{"formula": "MgZn3S4", "sg": "P-43m", "case": "-4.5% biaxial strain in the (001) plane, other dimensions held", "experiment": "Zn0.75Mg0.25S (alloy, P63mc): band gap 3.95 eV (film, 300 K, optical transmission)", "xc": "M06-HF", "calculated smallest direct gap [eV]": 8.523}